Calculated properties

| Compound | Space group | System | Functional | Result | measured |
|---|---|---|---|---|---|
| hexagonal close-packed Os | - | under 7.5 GPa | DFT (LDA) | average volume per atom 13 A^3/atom | Os (P63/mmc) at ambient pressure: volume = 13.99 Å³/atom (diffraction) |
| cubic HfPbO3 | Pm-3m | under 8 GPa | DFT (r2SCAN) | average volume per atom 13 A^3/atom | HfPbO3 (Pbam) at ambient pressure: volume = 13.97 Å³/atom (diffraction) |
| trigonal Cd3SeTe2 | P3m1 | under 3 GPa | DFT (LDA) | calculated energy gap 0.3 eV | - |
| trigonal Mg2Cd2S3Se | P3m1 | - | DFT-PBEsol | harmonic average of the effective mass of holes over crystal directions 0.469 mₑ | - |
| tetragonal InGa2AsSb2 | I-4m2 | - | DFT-PBEsol | volumetric mass density 6.944 g cm⁻³; ⟨dNN⟩ 2.850 Å; a-axis length 5.501 Å; unit cell dimension c 9.050 Å; average distance from the In site to its 6 nearest neighbors 2.903 Å | - |
| hexagonal Gd2O3 | - | (0001)-plane biaxial strain: +1% | DFT-PBEsol | total magnetic moment per atom 2.8 μ_B/atom | - |
| monoclinic NbTaP2 | Cm | under 12 GPa | hybrid DFT (HSE06) | calculated energy gap 0.0 eV | - |
| tetragonal Pd4PtRuSi6 | I-42m | - | DFT (LDA) | ΔEf -0.2 eV atom⁻¹ | - |